r2SCAN+rVV10 gives Pd2La2O7 (Fd-3m, no. 227) an atomic volume of 13 Å^3/atom.
Experiment gives Cs3AuGe4 (Pmmn) a volume of 35.69 Å³/atom (diffraction). PET-OMAD-S (machine-learned potential) gives Cs3AuGe4 (Pmmn) an atomic volume of 35 Å^3/atom.
r2SCAN predicts that HgAl8 (I4/mmm) has an atomic volume of 17 Å^3/atom.
MACE-MPA-0 (machine-learned potential) predicts that TiGdO3 (P6_3/mmc, no. 194) has an atomic volume of 13 Å^3/atom.
PET-OMat-S (machine-learned potential) predicts that Pt3CoZr4Ge4 (Pm, no. 6) has an atomic volume of 17 Å^3/atom.
r2SCAN predicts that ordered FrNiBr1.5Cl1.5 (R-3m, no. 166) has an atomic volume of 27 Å^3/atom.
PBEsol predicts that Au3PdRbC6N6 (P312, no. 149) has an atomic volume of 19 Å^3/atom.
PET-MAD-S 1.6 (machine-learned potential) gives SnInNi3S2 (R-3m, no. 166) (under biaxial strain of -0.75% in the (0001) plane) an atomic volume of 16 Å^3/atom.
r2SCAN+rVV10 predicts that TlCr (Fd-3m, no. 227) has an atomic volume of 21 Å^3/atom.
PBEsol gives Ti3Ru2Fe (P4/mmm) (at 3 GPa) an atomic volume of 13 Å^3/atom.
HSE06 predicts that CdPt2Cr (P4/mmm, no. 123) has an atomic volume of 16 Å^3/atom.
PBEsol gives ZnSn2PbTe4 (P4mm, no. 99) (external pressure of 2 GPa) an atomic volume of 29 Å^3/atom.